Calculated properties

We ran SCAN+rVV10 on Ba3NiS4 in R-3c, rhombohedral and found that its maximum site-projected spin moment is 1.141 μB.
We ran DFT (PBEsol) on the (110) surface of Ag4Al in I4/m (9.0 Å film) and found that its work function Φ is 4.17 eV.
When the (10-10) surface of AuCu5 in P-62m (3.9 Å film) is calculated with hybrid DFT (HSE06), the computed bandgap energy is 0.00 eV.
When a (100)-oriented WCo2Pt surface in I-4m2, tetragonal (thickness t = 5.5 Å) is calculated with r2SCAN+rVV10, the work function Φ is 4.86 eV.
When RbLiSnCl6 in P312, trigonal is calculated with PBEsol+D3(BJ), the computed bandgap energy is 2.97 eV.
When KCr5S8 in C2/m, monoclinic is calculated with DFT (r2SCAN) (remark: not the ground state), the cell length a is 18.00 angstrom, the b is 3.494 angstrom and the c-axis lattice parameter is 8.718 angstrom. Measurements on it find a = 17.798, b = 3.447, c = 8.598 Å (diffraction, on the paper's own axes).
When Ge incorporated on the Al sublattice in Ga2AlAsSe3 in Cm, monoclinic (site fraction 1/6) is calculated with r2SCAN+D3(BJ)-ATM (remark: doubtful), the substitution energy is 2.47 eV.
We ran DFT (PBEsol) on ScZr4In5 in P4/mmm and found that its second-order elastic constant C33 is 137.0 GPa, its second-order elastic constant C44 is 80.53 GPa, its Poisson's ratio (Voigt–Reuss–Hill average) is 0.285, its longitudinal acoustic velocity (polycrystalline average) is 4.609 km s⁻¹, its speed of sound (shear waves, polycrystal) is 2.526 km s⁻¹ and its θD^el is 302.7 K.